Simulation summary

We ran DFT (r2SCAN) on Cu<sub>4</sub>Mo<sub>5</sub>O<sub>17</sub> in P-1 and found that its cell volume per atom is 12 Å³/atom. In experiments on it, the volume is 12.15 Å³/atom (diffraction). When Ti<sub>4</sub>In<sub>2</sub>C in I4<sub>1</sub>/amd is calculated with DFT (r2SCAN), the cell volume per atom is 16 Å³/atom. We ran DFT (r2SCAN) on delafossite AgInO<sub>2</sub> and found that its cell volume per atom is 15 Å³/atom. Measurements on it find a volume of 14.63 Å³/atom (diffraction). When RbSr(CO3)F in P-6m2 is calculated with DFT (r2SCAN), the cell volume per atom is 17 Å³/atom. In the lab, it shows a volume of 16.65 Å³/atom (293 K, diffraction). When CuAlMo<sub>2</sub>O<sub>8</sub> in C2/c is calculated with DFT (r2SCAN), the cell volume per atom is 10 Å³/atom. We ran r2SCAN+rVV10 on AgPdO<sub>2</sub> in P2/m and found that its cell volume per atom is 13 Å³/atom. We ran r2SCAN+rVV10 on In2BiAs in I-42d and found that its cell volume per atom is 33 Å³/atom. We ran r2SCAN+rVV10 on CdSnSbP in Cc and found that its cell volume per atom is 29 Å³/atom. We ran DFT (r2SCAN) on V3Te2 in I4/mmm and found that its cell volume per atom is 21 Å³/atom. When LiAg<sub>2</sub>F<sub>4</sub> in Fddd is calculated with DFT (r2SCAN), the cell volume per atom is 13 Å³/atom. When ScAu<sub>2</sub> in I4/mmm is calculated with DFT (r2SCAN), the cell volume per atom is 18 Å³/atom. When pyrite-type SiN<sub>2</sub> is calculated with r2SCAN+rVV10, the cell volume per atom is 7 Å³/atom. When WRu2Zn in Fm-3m is calculated with DFT (r2SCAN), the cell volume per atom is 14 Å³/atom. We ran r2SCAN+U on scheelite-type BaWO<sub>4</sub> and found that its cell volume per atom is 17 Å³/atom. When MnFe<sub>4</sub>Al<sub>3</sub> in P4/mmm is calculated with DFT (r2SCAN), the cell volume per atom is 13 Å³/atom. We ran DFT (r2SCAN) on TiPd<sub>2</sub> in I4/mmm and found that its cell volume per atom is 15 Å³/atom.